Computed values

## AgGeSiP3 (space group Cm), (010) surface, 5.6 Å film
HSE06 results
computed energy gap: 0.00 eV

## ordered NiGe₀.₂₅Si₀.₇₅ (space group Pmn2₁, No. 31)
PBEsol results
DOS near EF (about ±0.4 eV): 0.285 states/eV per atom

## Ga₅Al₂P₃Sb₄ (space group Cm, No. 8), germanium atom occupying a gallium lattice site (GeGa) (site 3 of 5), 1 in 15
r²SCAN results
remark: doubtful
net spin magnetic moment per cell: 0.375 μ_B
maximum atom-resolved spin moment: 0.046 μ_B

## TiCu₃S₄ (space group P4̄3m, No. 215), neutral hydrogen interstitial defect (Hᵢ), 32-atom cell
PBEsol results
DOS near EF (about ±0.4 eV): 0.606 states/eV per atom

## TaWMo₂Se₈ (space group Imm2, No. 44)
HSE06+D3(BJ) results
DOS near EF (about ±0.4 eV): 0.185 states/eV per atom

## ordered Sn₀.₃Ge₀.₃Si₀.₄ (space group Cm, No. 8), aluminum atom occupying a germanium lattice site (AlGe) (next to 1 Ge, 1 Si and 2 Sn), 1 in 9
r²SCAN results
ΔE_sub: 0.38 eV

## Sr₃Pd₂Sn₃ (space group C2/m, No. 12), (010) face, 9.3 Å film
HSE12s results
workfunction: 2.81 eV

## Cd₂ZnSe₃ (space group P31m, No. 157), (101̄0) face, 18.8 Å film
HISS results
computed minimum direct energy gap: 2.484 eV
experimental value: bulk Cd2ZnSe3 (alloy, P63mc): band gap = 1.99 eV (295 K, photoluminescence)

## CsGdMnSe₃ (space group Cmcm, No. 63)
r²SCAN results
remark: not the ground state
maximum atom-resolved spin moment: 7.068 μ_B

## ordered In₀.₅Ga₀.₅N (space group Pm, No. 6)
r2SCAN+SOC results
computed widest DOS gap near the Fermi level EF: 0.540 eV
computed ε(lowest unoccupied) − ε(highest occupied): 0.540 eV
experimental value: In0.5Ga0.5N (alloy, wurtzite, P63mc): band gap = 1.75 eV (film, 295 K, optical absorption)

## ordered In₀.₆₂₅Ga₀.₃₇₅Sb (space group P1, No. 1), silicon atom occupying a gallium lattice site (SiGa) (site 3 of 3), 1 in 6
SCAN+rVV10 results
remark: doubtful: it includes the strain energy of another functional's geometry
ΔE_sub: 1.24 eV

## Au₂Sn₂Sb (space group Cmc2₁, No. 36)
r²SCAN results
computed energy gap: 0.00 eV

## La2FeZnC (space group P4/mmm)
MGGAC results
DOS near EF (about ±0.4 eV): 0.601 states/eV per atom

## Sr₄PbS₅ (space group I4/m, No. 87)
PET-OMat-S (machine-learned potential) results
formation enthalpy: -1.84 eV/atom

## ZrFeSb (space group P6₃mc, No. 186), (101̄0) face, 11.2 Å film
r²SCAN results
surface energy per unit area: 1.35 J m-2

## ordered Ge₀.₇₅Si₀.₂₅ (space group I4̄2d, No. 122), (110) face, 11.9 Å film, hydrogen-capped
r2SCAN+D3(BJ) results
E_vac − E_CBM: 3.26 eV

## Hf₂CuGa₂ (space group P4/mbm, No. 127), (100) face, 12.7 Å film
r²SCAN results
workfunction: 4.10 eV

## CaGeN (space group P4/nmm)
HSE06 results
DOS near EF (about ±0.4 eV): 0.139 states/eV per atom

## In₂BiSbTe₄ (space group P2/m, No. 10), phosphorus atom occupying a tellurium lattice site (PTe) (next to 2 Bi, 3 In and 1 Sb), 1 in 16
r2SCAN+D3(BJ) results
remark: doubtful: it includes the strain energy of another functional's geometry
ΔE_sub: 0.47 eV

## triclinic CuWO4 (space group P-1)
HISS results
remark: not the ground state
maximum atom-resolved spin moment: 0.811 μ_B
experimental value: ordered moment = 0.67 μB (for Cu)

## plutonium monobismuthide (space group Fm3̄m, No. 225)
MS-PBEl results
remark: not the ground state
computed energy gap: 0.00 eV

## TaNb₄VN₆ (space group R3, No. 146), titanium atom occupying a vanadium lattice site (Ti(V)), 1 in 4
r2SCAN-L results
DOS near EF (about ±0.4 eV): 0.255 states/eV per atom

## RbCrSnSe₄ (space group Pm, No. 6), gallium atom occupying a tin lattice site (GaSn), 1 in 4
r²SCAN results
net spin magnetic moment per cell: 11 μ_B
maximum atom-resolved spin moment: 3.024 μ_B

## Ti₃In₂ (space group R3̄m, No. 166), (101̄1) face, 3.9 Å film
HISS results
remark: doubtful
workfunction: 4.17 eV

## Y₃Au₂Ga (space group P4/mmm, No. 123)
LDA results
DOS near EF (about ±0.4 eV): 0.691 states/eV per atom

## Ge₁₁C (space group C2, No. 5), aluminum atom occupying a germanium lattice site (AlGe) (site 6 of 6), 1 in 22
HSE06 results
remark: doubtful: it includes the strain energy of another functional's geometry
ΔE_sub: -0.19 eV

## TiNi₈ (space group I4/mmm, No. 139)
PBEsol results
remark: without LO-TO splitting
highest phonon wavenumber at q = 0 (without LO–TO splitting): 287 cm^-1

## ordered Cd₀.₅Hg₀.₅BeTe₂ (space group I4̄, No. 82)
HSE06 results
remark: doubtful
electron effective mass: 0.19 m_e

## RbBeCl₃ (space group Cmc2₁, No. 36), (010) face, 6.9 Å film
HSE12s results
ionisation energy: 7.76 eV

## BaHfSe₃ (space group Cmcm, No. 63), neutral hydrogen interstitial defect (Hᵢ), 30-atom cell
r2SCAN+SOC results
computed widest DOS gap near the Fermi level EF: 0.737 eV
computed ε(lowest unoccupied) − ε(highest occupied): 0.000 eV

## W₂MoVTe₈ (space group P3m1, No. 156), bismuth atom occupying a tellurium lattice site (Bi(Te)) (site 3 of 8), 1 in 24
PBEsol+DMFT results
largest paramagnetic-state d-shell local moment at long times: 1.104 μ_B
largest equal-time local magnetic moment of any d shell: 2.174 μ_B

## YNi₂Ge (space group P6₃/mmc, No. 194), (101̄0) face, 3.5 Å film
MACE-MPA-0 (machine-learned potential) results
surface energy per unit area: 1.74 J m-2